With MEAM (force field), we obtain for D03-ordered Fe₃Al ((001) in-plane biaxial strain of +1%) a volume of 12.1 Å³/atom. With DFT-PBEsol, we obtain for FeRh3AlGa (I4/mmm) an energy of formation of -0.61 eV/atom. Calculations on CaPdH6 (R-3m) with PBEsol+SOC yield a volume of 8.8 Å³/atom. With rev-vdW-DF2, we obtain for ZrNiCuAl (F-43m) (+0.75% biaxial strain in the (001) plane) a density of states within about 0.2 eV of the Fermi level of 0.454 states/eV per atom, a mean Fermi velocity of 3.725 10⁵ m/s, an energy relative to the unstrained cell of 0.705 meV/atom and a mean in-plane stress, positive in tension of 1.159 GPa. Calculations on BaMgGa₃ (I4̄m2, No. 119) with DFT-PBEsol yield a lowest optical phonon at the zone centre (negative if imaginary) of 79.60 cm⁻¹, a resistivity from phonons at 300 K (in the basal plane) of 27.51 μΩ cm, a resistivity from phonons at 300 K (along c) of 44.15 μΩ cm, an electron-phonon coupling constant λ of 0.444 and an electrons' mean free path at 300 K of 7.143 nm. With BEEF-vdW, we obtain for Ta₂WMoC₄ (Amm2, No. 38) an energy of formation of -0.19 eV/atom. With DFT-r2SCAN, we obtain for Rh₃CuGa₂ (P3̄m1, No. 164) a density of states within about 0.2 eV of the Fermi level of 0.471 states/eV per atom. Calculations on Hg7Se3Te4 (R3m) with DFT-HSE06 yield a computed band gap of 0.00 eV. With rVV10, we obtain for FeGe (Pm-3m) a density of states within about 0.4 eV of the Fermi level of 0.620 states/eV per atom and a highest zone-centre vibration of the computed cell of 271.3 cm⁻¹. With DFT-PBEsol, we obtain for Pb₅Sn₂S₅Se₂ (R3m, No. 160) (remark: doubtful: the gap is so narrow that the bands may be crossed or inverted) a computed band gap of 0.10 eV. Calculations on RbMg3ZnPAs2 (Pmm2) with PET-OMat-S+D3(BJ) (machine-learned potential) yield a shear modulus (Hill average) of 20.86 GPa, a Young's modulus (Hill average) of 52.27 GPa, a Poisson's ratio (Hill average) of 0.253, a longitudinal speed of sound in a polycrystal of 4.193 km/s, a transverse speed of sound in a polycrystal of 2.412 km/s and an elastic Debye temperature of 278.7 K. With MACE-MPA-0 (machine-learned potential), we obtain for MgNi₂B₂ (I4/mmm, No. 139) a lowest optical phonon at the zone centre (negative if imaginary) of 178.5 cm⁻¹. Calculations on CrMo3Ru2 (R-3m) (-2.4% biaxial strain in the (11-20) plane) with DFT-PBEsol yield a density of states within about 0.2 eV of the Fermi level of 0.705 states/eV per atom, an energy relative to the unstrained cell of 25.36 meV/atom and a mean in-plane stress, positive in tension of -11.87 GPa. With SCAN+rVV10, we obtain for GaAlSb₂ (R3m, No. 160) a volume of 28.9 Å³/atom. With B3LYP, we obtain for ZrSi₂C₃ (Imm2, No. 44) (remark: doubtful) a computed band gap of 1.67 eV. Calculations on KTlO₂ (P3̄m1, No. 164) with MS2 yield a mean electron mass of 0.31 m_e. With DFT-PBEsol, we obtain for TaWGe (P4/nmm, No. 129) a lowest optical phonon at the zone centre (negative if imaginary) of 80.19 cm⁻¹. With DFT-r2SCAN, we obtain for CaLa₂Ir (R3m, No. 160) (under 4 GPa) a density of states within about 0.2 eV of the Fermi level of 1.066 states/eV per atom and a mean Fermi velocity of 2.974 10⁵ m/s. Calculations on MgPb₃SnS₅ (R3m, No. 160) with DFT (LDA) yield a volume of 22.9 Å³/atom. With DFT-HSE06, we obtain for CsKNaSb (P3̄m1, No. 164) (-4.5% axial strain in the [112̄0] direction) a computed band gap of 0.89 eV. With DFT-HSE06, we obtain for NiSn (P63/mmc) (on the lattice of AuSn) a computed band gap of 0.00 eV. With DFT-r2SCAN, we obtain for FePdCu₂ (P4mm, No. 99) (-2% axial strain in the [100] direction) (remark: without LO-TO splitting) a top optical phonon of 256 cm-1. With DFT-r2SCAN, we obtain for Pd₄Si (Cmmm, No. 65) an energy of formation of -0.48 eV/atom. Calculations on Ca₂SnSeS₂ (C2, No. 5) with DFT-r2SCAN yield a hole mass (harmonic mean over directions) of 0.277 m_e, a highest zone-centre vibration of the computed cell of 238.4 cm⁻¹ and an energy of mixing from Ca2SnS3 and Ca2SnSe3 in the Immm structure of 7.598 meV/atom. Calculations on CdZn₃Se₄ (Pm, No. 6) with DSH yield a computed band gap of 2.58 eV. Measurements on CdZn3Se4 (alloy, F-43m) find a band gap of 2.46 eV (film, 15 K, photoluminescence). With SG4, we obtain for Mg2SiGeP4 (I-4) a volume of 21.1 Å³/atom. With DFT-PBEsol, we obtain for Ba₄N₂HBr (R3̄m, No. 166) (+1.5% (0001) biaxial strain, out-of-plane dimension fixed) (remark: doubtful) a mean electronic relative permittivity of 6.155 and a long-wavelength refractive index (mean over directions) of 2.481. Calculations on LaLiO₂ (P6₃/mmc, No. 194) with HISS yield a computed band gap of 5.21 eV. Calculations on InVO2 (R-3m) with DFT-PBEsol yield a net moment of 0.42 μB/atom. With DFT (LDA), we obtain for Rh₂ZnAl (Fm3̄m, No. 225) (+2% [001] uniaxial strain, lateral dimensions fixed) (remark: without LO-TO splitting) a top optical phonon of 314 cm-1. With DFT-r2SCAN, we obtain for Nb₅Hf (C2/m, No. 12) (-0.5% axial strain in the [100] direction) a density of states within about 0.2 eV of the Fermi level of 1.421 states/eV per atom. With MACE-MPA-0 (machine-learned potential), we obtain for CdHgZn₂S₄ (R3m, No. 160) (-3% axial strain in the [112̄0] direction) (remark: without LO-TO splitting) a top optical phonon of 311 cm-1.